Simulation summary

Formula & Space group & System & Theory & Result & expt. \\
\hline
alpha′-Ga$_{2}$S$_{3}$ & Cc, #9 & +2.25% shear deformation between [001] and [010] & PBEsol & hole eff. mass (directional harmonic avg.) 0.658 m_e; elastic strain energy 0.862 meV per atom; tangential stress 0.569 GPa & - \\
CSe2 & Cmce & at 3 GPa & HSE06+D3 & V/N 24.0 Å³ per atom & - \\
C$_{6}$H$_{18}$SSi$_{2}$ & C2/c, #15 & at a pressure of 2 GPa & HSE06+D3 & V/N 8.6 Å³ per atom & C6H18SSi2 (C2/c) at ambient pressure: volume 10.43 Å³/atom (100 K, diffraction) \\
Ge$_{4}$HfRu$_{4}$Zr$_{2}$ & Immm, #71 & - & BEEF-vdW & electronic density of states near the Fermi level (within about 0.4 eV) 0.676 states/eV per atom & - \\